formula, symmetry, functional, result, experiment
TlBiP2S6, #4, HSE06, computed bandgap 2.66 eV, band gap 1.81 eV (optical)
Cr3WO8, P2, r2SCAN+U, cell volume per atom 10.1 Å³ per atom, -
Sr2Bi3, Pnna, r2SCAN, enthalpy of formation -0.84 eV per atom, -
Rb2Ag2F5, #123, r2SCAN, cell volume per atom 18.6 Å³ per atom, -
BiMnVO5, #2, r2SCAN+rVV10, cell volume per atom 13.6 Å³ per atom, -
Ba3Ga4Ge2H4, #156, r2SCAN, density 5.38 g/cm3; energy relative to the most stable decomposition products 8 meV per atom; Fermi-level density of states 0.02 per eV per atom, -
K2Pb2Te3, #199, HSE06, computed minimum direct band gap 1.74 eV, -
U4O7, P-43m, r2SCAN, magnetic moment 0.91 Bohr magnetons per atom, -